Simulation summary

Task: estimate the DFT-PBEsol result for Mg$_3$Sn$_2$S$_2$Te$_3$ in R3m.
Answer: heat of formation -0.72 eV per atom

Q: What does v2-sregTM give for ScV2Ga4 in I4/mmm?
A: The computed electronic band gap is 0.00 eV.

Q: What does DFT-HSE06 give for Ag$_2$ZnSiTe$_4$ in I$\bar{4}$?
A: The computed direct band gap is 1.557 eV and the hole effective mass (harmonic mean over directions) is 0.275 m_0.

Task: estimate the DFT-r2SCAN result for YLaAl4 in F-43m.
Answer: density of states N(E) averaged over approximately E$_F$ ± 0.2 eV 0.624 states/eV per atom

Task: estimate the DFT-PBEsol result for α-quartz GeO$_2$ in P3$_1$21 (-3% uniaxial strain parallel to [0001]).
Answer: computed electronic band gap 3.35 eV
Experiment gives unstrained GeO2 (hexagonal, quartz type, P3121) a band gap of 6.6 eV.

Task: estimate the DFT-HSE06 result for Sr$_2$CoZnO$_2$S$_2$ in P3m1.
Answer: average volume per atom 19.2 Å^3/atom

Q: What does DFT-HSE06 give for CSi$_5$ in R32 ((0001) in-plane biaxial strain of -0.5%)?
A: The lattice parameter a is 6.134 Å, the lattice parameter c is 17.61 Å, the calculated density is 2.646 g cm⁻³, the mean NN distance is 2.023 Å, the shortest C–neighbor distance in the first coordination shell is 1.729 Å and the d$_{max}$ from C to its first coordination shell is 1.729 Å.

Q: What does DFT-PBEsol give for Tl$_4$Se$_5$Te in I4/m (pressurized to 1.5 GPa)?
A: The computed electronic band gap is 0.00 eV.

Task: estimate the r2SCAN50 result for Ga4SbAs3 in Pm (remark: doubtful: it includes the strain energy of another functional's geometry).
Answer: energy relative to the P63mc ordering 7.258 meV atom⁻¹

Q: What does DFT-PBEsol give for BaScO$_6$I in P312?
A: The average volume per atom is 15.6 Å^3/atom.

Q: What does DFT (LDA) give for Mo$_2$Al$_3$ in I4/mmm?
A: The density of states N(E) averaged over approximately E$_F$ ± 0.2 eV is 0.526 states/eV per atom.

Q: What does DFT-r2SCAN give for In5P2As3 in I-4m2?
A: The hole effective mass (harmonic mean over directions) is 0.084 m_0.

Task: estimate the rVV10 result for C6Al2Cl10N2S4 in P-1 (at 1.5 GPa).
Answer: average volume per atom 20.0 Å^3/atom
In the lab, C6Al2Cl10N2S4 (P-1) at ambient pressure shows a volume of 22.63 Å³/atom (293 K, diffraction).

Q: What does DFT-r2SCAN give for Ti$_3$MoSi$_4$ in Pm?
A: The shortest Ti–neighbor distance in the first coordination shell is 2.537 Å and the d$_{max}$ from Ti to its first coordination shell is 2.749 Å.

Q: What does optB86b-vdW give for PbTi$_2$NbO$_6$ in Fm$\bar{3}$m (pressurized to 8 GPa) (remark: doubtful: a missing or small moment may come from starting with too little spin, or none)?
A: The total magnetic moment per atom is 0.00 μB per atom.

Task: estimate the DFT-HSE06 result for Sr2ZrTiO6 in C2/m.
Answer: average volume per atom 12.8 Å^3/atom

Task: estimate the DFT-PBEsol result for Zr$_2$PtNi$_3$In$_2$ in P$\bar{4}$m2.
Answer: bulk elastic modulus 163 GPa

Q: What does MACE-MPA-0 (machine-learned potential) give for CaCoRuGe$_2$ in I$\bar{4}$m2?
A: The average volume per atom is 17.6 Å^3/atom.

Q: What does DFT-r2SCAN give for Cd$_2$Zn$_4$S$_5$Te in P3 ((0001) in-plane biaxial strain of -1.5%)?
A: The hole effective mass (harmonic mean over directions) is 0.416 m_0, the strain-induced change in total energy is 4.462 meV atom⁻¹ and the mean in-plane stress σ$_∥$ (positive = tensile) is -1.996 GPa.

Q: What does PET-OMat-S (machine-learned potential) give for MoIrCuAl$_5$ in P3m1?
A: The G$_H$ is 43.98 GPa, the aggregate Young's modulus Y (VRH) is 118.8 GPa, the c$_{11}$ is 196.1 GPa, the c$_{12}$ is 113.8 GPa, the c$_{13}$ is 83.99 GPa and the c$_{33}$ is 242.8 GPa.

Task: estimate the DFT-HSE06 result for Ni$_{12}$AlP$_3$ in P4/mmm.
Answer: average volume per atom 10.4 Å^3/atom

Q: What does DFT-PBEsol give for TlCuF$_3$ in Pm$\bar{3}$m (remark: doubtful)?
A: The heat of formation is -1.59 eV per atom.

Q: What does DFT-HSE06 give for CoNi$_3$ in I4/mmm (keeping the PtNi$_3$ lattice) (remark: doubtful: the cell isn't fully relaxed)?
A: The computed electronic band gap is 0.00 eV.

Q: What does PET-OMat-S (machine-learned potential) give for Fe7Pt in Pmmm (on the lattice of Fe7Ni)?
A: The bulk elastic modulus is 24 GPa.